Simulation summary

Formula & Symmetry & System & measured & Theory & Remark & ω_max(Γ) [1/cm] \\
\hline
Rb3K3TeS2Se3 & R3 & - & - & PBEsol & without LO-TO splitting & 357 \\
Tl2GaAl2N5 & I-4m2 & - & - & PET-OMAD-S+D3(BJ) (machine-learned potential) & without LO-TO splitting & 687 \\
Al4TiSnO10 & Amm2 & - & - & PBE0-1/3 & without LO-TO splitting & 909 \\
AlB4P4Sb & I-4 & - & - & PET-OMAD-S (machine-learned potential) & without LO-TO splitting & 725 \\
HfPtPdCu & I-4m2 & (001)-plane biaxial strain: +1.6% & - & PBEsol & without LO-TO splitting & 176 \\
RhCo2Al4 & R-3m & - & - & SevenNet-l3i5 (machine-learned potential) & without LO-TO splitting & 346 \\
Mn2AlSi & I4mm & - & - & r2SCAN & without LO-TO splitting & 488 \\
YWO4 & Cmmm & - & - & PBEsol & without LO-TO splitting & 795 \\
NiSb2 & Fm-3m & on the lattice of PtSb2 & - & r2SCAN & without LO-TO splitting & 94 \\
GaAl3As3Sb & Cm & - & - & GFN1-xTB (tight binding) & without LO-TO splitting & 360 \\
In5GaP4Sb2 & C222 & uniaxially strained by +0.5% along [010] & - & r2SCAN & without LO-TO splitting & 327 \\
FeIr7 & Fm-3m & under an applied pressure of 20 GPa & - & r2SCAN & not the ground state; without LO-TO splitting & 242 \\
KGaSnS4 & I-4 & - & - & rev-vdW-DF2 & without LO-TO splitting & 341 \\
Fr2NbOF5 & I4mm & uniaxial [100] strain of -4.5%, laterally clamped & - & PBEsol & without LO-TO splitting & 870 \\
SnGeSe4 & C2/m & (100)-plane biaxial strain: +0.75% & - & r²SCAN+D3(BJ) & without LO-TO splitting & 269 \\
YSi2 & P6/mmm & - & - & SevenNet-0 (machine-learned potential) & without LO-TO splitting & 313 \\
RuAsSe & P21/c & - & - & PET-MAD-S 1.6 (machine-learned potential) & without LO-TO splitting & 287 \\
TiAs2S6 & R3 & - & - & BEEF-vdW & without LO-TO splitting & 381 \\
Pd2Ag2Zn & I4/mmm & - & - & PET-OMat-S (machine-learned potential) & without LO-TO splitting & 202 \\
RbBaP & P63/mmc & - & - & AM05 & without LO-TO splitting & 174 \\
BaSbO3 & R-3 & (11-20)-plane biaxial strain: -2.25% & unstrained BaSbO3 (breathing-distorted cubic perovskite, Fm-3m): highest zone-centre phonon 672 cm⁻¹ (powder, Raman scattering) & BEEF-vdW & without LO-TO splitting & 575 \\
CsSrH2F & P4/mmm & (001)-plane biaxial strain: +3% & - & r2SCAN & without LO-TO splitting & 918 \\
AlPdAu6 & I4/mmm & - & - & PBEsol & without LO-TO splitting & 221 \\
TiSn3Se8 & P2/m & uniaxially strained by +1.2% along [100] & - & rVV10 & without LO-TO splitting & 239 \\
MgGa2Se4 & I-4 & - & - & PET-MAD-S 1.6 (machine-learned potential) & without LO-TO splitting & 288 \\
BeZn2PbTe4 & P-42m & - & - & r2SCAN & without LO-TO splitting & 358 \\
Hf3Pb & Cmcm & - & - & r2SCAN & without LO-TO splitting & 148 \\
Ag2Ni5 & I4/mmm & - & - & r2SCAN & doubtful; without LO-TO splitting & 276 \\
Li3H3I2ClBr3 & Cm & (001)-plane biaxial strain: +0.5% & - & PBEsol & without LO-TO splitting & 2387 \\
BaCu4As2 & Cmmm & -1.2% biaxial strain in the (100) plane & - & PBEsol & without LO-TO splitting & 259 \\
wurtzite CdS & P63mc & -0.75% uniaxial strain along [1-100] & CdS (F-43m): highest zone-centre phonon 246 cm⁻¹ (film, 4.1 nm, 100 K, in situ resonant Raman) & HSE06 & without LO-TO splitting & 297 \\
YNi2Zn & R-3m & - & - & PBEsol & without LO-TO splitting & 272 \\